DFT results

compound; symmetry; case; functional; computed band gap [eV]; measured
cadmium metastannate; R32, #155; +2.25% uniaxial deformation along [1-100], cell otherwise fixed; HSE06@PBE; 1.93; unstrained CdSnO3 (perovskite): band gap = 3.0 eV
ordered Ca₀.₅Sr₀.₅F₂; P4/nmm, #129; -; HSE06@PBE; 7.54; -
ordered TaAs₀.₅P₀.₅; Imm2, #44; biaxially strained by +1.6% in the (100) plane, cell otherwise fixed; DFT-PBE; 0.00; -
GeBi3SbTe7; P3m1; at 1 GPa; LDA (VWN); 0.25; -
rubidium tellurite; C2/m, #12; -; DFT-PBE; 3.59; -
Fe₃Co₂Ni; P4/mmm, #123; -; SCAN; 0.00; -
Ta₂ZnPb; Pmmm, #47; -; DFT-PBE; 0.00; -
TaNbO₅; P2/m, #10; -; HSE06@PBE; 4.48; -
LaIn₂Sn; P4/mmm, #123; -; DFT-PBEsol; 0.00; -
NaLaTa₂O₆; P4/mmm, #123; biaxially strained by +2% in the (110) plane, cell otherwise fixed; DFT-PBEsol; 0.00; -
Mg3ZnO4; R-3m; -1% uniaxial strain along [11-20]; r2SCANh; 4.75; -
Fe₅Co₃; Im-3m, #229; biaxially strained by +3% in the (111) plane; DFT (LDA); 0.00; -
RhCo₇; Fmmm, #69; -; rev-vdW-DF2; 0.00; -
Ti2RuIrO8; Cmm2; -3% uniaxial strain along [010], other dimensions held; DFT-PBE; 0.00; -
PBr3; P63; -0.5% biaxial strain in the (0001) plane; GLLB-SC; 4.73; -
ZrSiC₂; P6₃mc, #186; [0001] axis strained uniaxially by -2.25%; HSE06@PBE; 1.66; -
WSeTe; -; atomically thin sheet; PW91; 1.35; -
Sn₃Si₂C₃; Pm, #6; at the lattice parameters of Ge₃Si₂C₃; DFT-PBEsol; 0.00; -
TlGaSeTe; Ima2, #46; -; HSE06@PBE; 0.91; -
tetragonal perovskite PTO; -; -; hybrid DFT (HSE06); 2.90; -
HfZrGe₂O₈; I-4, #82; [110] axis strained uniaxially by -0.5%; HSE06@PBE; 5.90; -
titanium orthosilicate; P-6m2, #187; [1-100] axis strained uniaxially by +3%; HSEsol; 5.65; -
α-alane; -; +2% uniaxial deformation along [0001], cell otherwise fixed; HSE06@PBE; 3.00; unstrained AlH3 (R-3c): optical gap = 3.72 eV (powder, UV-vis diffuse reflectance absorption edge)
wurtzite AlSb; P63mc; +0.5% biaxial strain in the (11-20) plane; GW (G0W0 from PBEsol); 1.48; unstrained AlSb (F-43m): band gap = 1.58 eV (indirect)
MnZnO₂; P3m1, #156; -; DFT-PBE; 0.00; -
Mg₂TiSnO₆; R3, #146; -; hybrid DFT (HSE06); 4.81; -
hafnium orthosilicate; P2, #3; -; hybrid DFT (HSE06); 6.36; HfSiO4 (amorphous): band gap = 6.0 eV
PbRuO4; P-421m; -; DFT-PBEsol; 0.00; -
ordered MoSe₀.₅Te₁.₅; -; atomically thin sheet, uniaxial Δa/a0 = +1%, with a the shortest lattice vector; DFT-PBE; 1.12; -
orthorhombic tridymite (silicon dioxide); C222₁, #20; biaxially strained by -1% in the (001) plane; DFT-PBE; 5.54; unstrained SiO2 (amorphous, fused silica): band gap = 9.0 eV (298 K)
InGa₃Se₃S; P3m1, #156; -; vdW-DF; 0.82; -
Cu₁₂Sn₂SiGe; Fmm2, #42; biaxially strained by -1% in the (010) plane; PW91; 0.00; -